Calculated properties

With r2SCAN+U, we obtain for Sr2CuO2Cl2 (I4/mmm) a volume of 18 Å³/atom. When Sr2CuO2Cl2 (I4/mmm) is measured, the volume is 17.63 Å³/atom (diffraction).
Calculations on trigonal CaMg₂Bi₂ (P-3m1) with r2SCAN0 yield a formation energy of -0.8 eV/atom.
Calculations on full-Heusler Ru₂VGe with HSE06+D3 yield a lattice constant a of 5.894 Å.
Calculations on B1 AgCl with r2SCANh yield a Debye temperature of 154 K. Measurements on it find a Debye temperature of 180 K (calorimetric, fit at T near theta/2).
With DD-RSH-CAM with spin-orbit coupling, we obtain for zinc-blende GaP (F-43m) (on the r2SCAN structure) a computed least direct gap of 2.87 eV. In experiments on it, the smallest direct gap is 2.9 eV (sphalerite).
With G₀W₀@PBE, we obtain for monoclinic KSb (P2₁/c) (at the r2SCAN+rVV10 geometry) a computed band gap of 1.4 eV. Experimentally, it has a band gap of 0.9 eV.
With r2SCAN+rVV10, we obtain for tetragonal MnSn₂ (I4/mcm) a formation energy of 0.0 eV/atom. When it is measured, the formation enthalpy is -27.4 kJ/mol (tetragonal, 298 K).
With r2SCANh, we obtain for spinel FeCr₂O₄ an elastic constant C33 of 261 GPa, an elastic constant C44 of 87.6 GPa and an elastic constant C66 of 87.6 GPa. Measurements on it find a C44 of 116.7 GPa (chromite, single crystal, 298 K).
With r2SCAN+D4, we obtain for coulsonite (FeV₂O₄) a volume of 10 Å³/atom. When it is measured, the volume is 10.79 Å³/atom (diffraction).
Calculations on rutile TiO₂ with MS2 yield an elastic constant C33 of 507 GPa, an elastic constant C44 of 125 GPa and an elastic constant C66 of 233 GPa. Experiment gives it a C33 of 480 GPa, a C44 of 124 GPa and a C66 of 194.8 GPa (rutile, single crystal, 298 K, adiabatic).
With an optimally tuned hybrid with spin-orbit coupling, we obtain for CsIO3 (R3m) (on the r2SCAN structure) a computed band gap of 5.2 eV. Measurements on it find a band gap of 4.2 eV (powder).
Calculations on cubic Fe₃Al₂Si₃O₁₂ (Ia-3d) with RPBE yield a spin moment of Fe of 3.49 μB.
Calculations on hexagonal Lu₅Ge₃ (P6₃/mcm) with BEEF-vdW yield a formation energy of -0.7 eV/atom. When it is measured, the formation enthalpy is -744.8 kJ/mol, or -0.9649 eV/atom (298.15 K).
With B3LYP, we obtain for tetragonal SeO₂ (P4₂/mbc) a volume of 17 Å³/atom. In experiments on SeO2 (P42/mbc), the volume is 14.58 Å³/atom (139 K, diffraction).
With r2SCAN-L, we obtain for orthorhombic Sb₂Se₃ a lattice constant a of 12.449 Å, a lattice constant b of 4.007 Å and a lattice constant c of 11.839 Å. Measurements on it find a = 11.68 Å (300 K, on the paper's own axes).
Calculations on orthorhombic NaB₁₅ (Imma) with rVV10 yield a volume of 8 Å³/atom. Measurements on it find a volume of 7.92 Å³/atom (diffraction).
With r2SCANh, we obtain for L12 LuPt₃ (Pm-3m) a lattice constant a of 4.043 Å. When it is measured, a = 4.027 Å (diffraction).
With SCAN, we obtain for hcp Sc (P6₃/mmc) a lattice constant a of 3.280 Å and a lattice constant c of 5.345 Å. As measured, it has a = 3.31, c = 5.26 Å (hcp, 298 K).
Calculations on BaHgS2 (Pmc21) with GGA-PBEsol yield a lattice constant a of 4.195 Å, a lattice constant b of 14.224 Å and a lattice constant c of 7.268 Å. In the lab, it shows a = 4.217, b = 14.409, c = 7.335 Å (296 K, diffraction, on the paper's own axes).
With GGA-PBEsol, we obtain for GdScO3 (Pnma) a spin moment of Gd of 6.77 μB.
Calculations on TmAu2 (I4/mmm) with rev-vdW-DF2 yield a formation energy of -0.9 eV/atom.
Calculations on CdCl2-type MnCl₂ with RPBE yield a computed least direct gap of 2.52 eV.
Calculations on Tl2O (R-3m) with GGA-PBE yield a lattice constant a of 3.624 Å and a lattice constant c of 40.011 Å. In the lab, Tl2O (R-3m) shows a = 3.516, c = 37.67 Å (trigonal).
With HSE06+D3, we obtain for ilmenite FeTiO3 (R-3) (remark: D3 may have made this false; near a switch in D3) an isotropic shear modulus of 69.2 GPa, an isotropic Young's modulus of 186 GPa, an isotropic Poisson's ratio of 0.343, an elastic constant C11 of 335 GPa, an elastic constant C12 of 181 GPa and an elastic constant C13 of 128 GPa.